Computed values

1. Mg-La-Y compound MgLa₂Y (space group No. 99), under biaxial strain of +0.8% in the (001) plane: DFT-PBEsol electronic density of states near the Fermi level (within about 0.2 eV) 1.257 states/eV per atom, average band velocity magnitude at EF 2.851 10⁵ m/s, total energy per atom referenced to zero strain 0.294 meV per atom, average of the two in-plane principal stresses (tension taken as positive) 0.216 GPa
2. Heusler TiCu₂Al, +3% axial strain in the [110] direction: DFT-PBEsol atomic volume 13.4 Å³ per atom; vs expt.: unstrained TiCu2Al (Fm-3m): volume 13.66 Å³/atom (diffraction)